DFT results

A film with its surfaces parallel to the (110) planes of YAuPb (around 10 angstroms thick, outermost gold swapped out for iridium) was studied in PBEsol, where its workfunction equals 3.53 eV. Within PBEsol, AlB2-type ScB2 is found to have a formation energy per atom of -0.90 eV per atom. Measurements on it find a formation enthalpy of -307 kJ/mol (298 K, solute-solvent drop calorimetry). Within PBE, the (010) facet of NiCu5 [C2/m, No. 12] (slab thickness = 3.6 Å) (remark: doubtful) is found to have a density of states N(E) averaged over approximately E_F ± 0.2 eV of 0.445 states/eV per atom. Within LDA, Rh2CoNiTi2Al2 [Cmmm, No. 65] is found to have a density of states N(E) averaged over approximately E_F ± 0.4 eV of 0.794 states/eV per atom.